First-principles data

Calculations on Si2C3 (Imma) with r2SCAN+D4 yield a calculated E_g of 0.00 eV.
With HSE06 hybrid DFT, we obtain for an ultrathin sheet of TiPt2S2Se4 (uniaxially strained by +2% along a shortest lattice vector) a calculated E_g of 1.49 eV.
Calculations on W2MoS6 (P3m1) ((0001) in-plane biaxial strain of +3%, no out-of-plane cell relaxation) with PBE0@PBE yield a calculated E_g of 1.55 eV.
With HSEsol, we obtain for Pb3HfTi2O9 (P4mm) a calculated E_g of 2.75 eV.
Calculations on In2BAsSb2 (P3m1) with HSE06 hybrid DFT yield a calculated E_g of 0.00 eV.
Calculations on Sr2ZrSnO6 (Fm-3m) with GGA-PBE yield a calculated E_g of 4.28 eV.
Calculations on ordered Hf0.5Zr0.5Se2 (P-3m1) (+2.4% shear deformation between [1-100] and [11-20]) with PBE0@PBE yield a calculated E_g of 1.50 eV.
With GGA-PBE, we obtain for Mg2ZnSSe2 (I-4m2) a calculated E_g of 2.05 eV.
Calculations on h-BN (P63/mmc) (+0.8% uniaxial strain along [11-20]) with GFN1-xTB (tight binding) yield a calculated E_g of 3.33 eV. Measurements on unstrained BN (hexagonal, P63/mmc) find a band gap of 6.4 eV (approximate).
Calculations on ZrTiO4 (P-4m2) (at 2.5 GPa) with GW (G0W0@PBE) yield a calculated E_g of 3.86 eV. When ZrTiO4 (alloy, Pbcn) at ambient pressure is measured, the band gap is 3.65 eV (diffuse reflectance at room temperature).
With HSE06@PBE, we obtain for Sr2AlTaO6 (strontium aluminum tantalate) (P4/mmm) (+0.5% uniaxial strain parallel to [100]) a calculated E_g of 3.02 eV.
Calculations on La2Ag3Pd3Al4 (Amm2) with GGA-PBE yield a calculated E_g of 0.00 eV.
Calculations on AlH3 (R-3c) with GGA-PBE (remark: doubtful) yield a calculated E_g of 2.12 eV. In experiments on AlH3 (R-3c), the optical gap is 3.72 eV (powder, UV-vis diffuse reflectance absorption edge).
With HSE06@PBE, we obtain for SnSiO4 (Pmma) (at 1.5 GPa) a calculated E_g of 4.33 eV.
With r2SCAN meta-GGA, we obtain for beta-tritin tetranitride a calculated E_g of 0.53 eV. Experimentally, Sn3N4 (Fd-3m) has a band gap of 1.6 eV (powder, soft X-ray absorption and emission spectroscopy).
Calculations on TiTaRu2 (P4/mmm) with r2SCAN+SOC yield a calculated E_g of 0.00 eV.